With PBEsol, we obtain for rock-salt HfC in Fm-3m a volume of 12.2 Å³/atom.
With PET-OMAD-S (machine-learned potential), we obtain for Si2GeC in Cm a volume of 15.0 Å³/atom.
Calculations on Te5Se in #5 with PBEsol+D3(BJ) (remark: doubtful: it relaxed to a cell whose proportions differ from the given one's by over 8%) yield a volume of 28.6 Å³/atom.
Calculations on Y2BiNbO7 in #74 with SevenNet-l3i5+D3(BJ) (machine-learned potential) yield a volume of 14.0 Å³/atom.
Experimentally, Rb3AuO (Pm-3m) has a volume of 33.29 Å³/atom (diffraction). With PBEsol, we obtain for cubic antiperovskite Rb3AuO a volume of 32.7 Å³/atom.
With SevenNet-l3i5 (machine-learned potential), we obtain for FePbGeTaO6 in F-43m a volume of 12.7 Å³/atom.
With PBE, we obtain for PdCuSi4 in #166 a volume of 15.7 Å³/atom.
Experimentally, BaSi (Cmcm) has a volume of 30.97 Å³/atom (diffraction). With MACE-MPA-0 (machine-learned potential), we obtain for BaSi in Cmcm a volume of 31.6 Å³/atom.
With PET-OMat-S (machine-learned potential), we obtain for ordered TaGe0.5Si1.5 in #38 a volume of 15.2 Å³/atom.
With PET-OMAD-S (machine-learned potential), we obtain for ordered CaSe0.5Te0.5 in #166 a volume of 28.1 Å³/atom.
With RPBE, we obtain for Ba3NBi in #194 a volume of 37.3 Å³/atom.
Calculations on Ni2GaAl2 in P3m1 with PBEsol yield a volume of 13.4 Å³/atom.